Calculations on a (110) slab of full-Heusler AlFeCo2 (6.0 Å thick film) with DFT-PBEsol yield a work function φ of 4.89 eV.

Calculations on a neutral Ga vacancy (site 1 of 4) in Ga2InAs3 (space group P3m1, #156) (calculated in a cell of 36 atoms) with DFT-PBEsol (remark: doubtful: the moment doesn't fit the electron count, so bands are partly filled on this k-mesh) yield a calculated highest occupied to lowest unoccupied eigenvalue gap of 0.000 eV.

With DFT-PBE, we obtain for ordered Ga0.5Al0.5P (space group P3m1, #156) an atomic volume of 20.9 Å³ per atom.

With MEAM (force field), we obtain for a (110) slab of Cu3Ni (space group Pmmm, #47) (4.2 Å thick film) a surface energy per unit area of 1.23 J/m2.

With DFT-PBEsol, we obtain for MgSb2O6 (space group P42/mnm, #136) an atomic volume of 11.3 Å³ per atom. In the lab, it shows a volume of 10.97 Å³/atom (diffraction).

Calculations on a neutral Cs vacancy in tetragonal CsAuCl3 perovskite (space group I4/mmm) (30-atom cell) with DFT-PBEsol yield a mean radial shift ⟨Δr⟩ of the defect's first neighbours (negative if inward) of 0.036 Å and a largest host-atom relaxation distance of 0.127 Å.

Calculations on a (001) slab of K2NiF4-type PbBa2O4 (13.3 Å thick film) with PBE+D3 yield a VBM depth below vacuum of 4.05 eV.

With DFT (r2SCAN), we obtain for substitutional O on the N site in ZrHfN (space group Pmn21, #31) (site fraction 1/8) a ΔE_sub of -1.66 eV.

With DFT-PBEsol, we obtain for a (001) slab of MnP-type NiSi (5.5 Å thick film) a DOS near E_F (about ±0.2 eV) of 0.579 states/eV per atom.

With DFT-PBE, we obtain for the (001) surface of B20 CoSi (space group P213) (6.6 Å film) a work function φ of 4.55 eV. When CoSi (P213) is measured, the work function is 4.87 eV (polycrystal).

With WC, we obtain for substitutional Bi on the Ge site (site 1 of 2) in SnGe2SiO8 (space group Cmm2, #35) (site fraction 1/4) (remark: doubtful) a net spin magnetisation per cell of 0.004 μB and a max. atomic spin moment m_s of 0.001 μB.

Calculations on SrLaI4 (space group C2/c) with DFT-PBE yield a calculated E_gap of 0.00 eV.

With DFT-PBE, we obtain for substitutional I on the S site in AlInS3 (space group R-3, #148) (site fraction 1/18) (remark: doubtful) a calculated max. energy gap near E_F of 0.677 eV.

Calculations on a (001) slab of ordered Ge0.25Si0.75 (space group P2/m, #10) (20.1-Å-thick slab passivated with hydrogen) with revPBE yield a calculated minimum direct energy gap of 0.642 eV.

Calculations on Nb4K2RbCsO12 (space group I4/mmm, #139) with DFT-PBEsol (remark: doubtful: the cell and its end members may not have kept one structure) yield an E_mix (ref. RbKNb2O6 and CsKNb2O6, both P4/mmm) of 0.715 meV atom⁻¹.

Calculations on a (110) slab of zinc blende GaP (space group F-43m, #216) (9.6 Å thick film) with PET-OMAD-S (machine-learned potential) yield a surface energy per unit area of 0.88 J/m2. Measurements on it find a surface energy of 0.94 J/m² ((110) face, fracture energy, fracture experiments).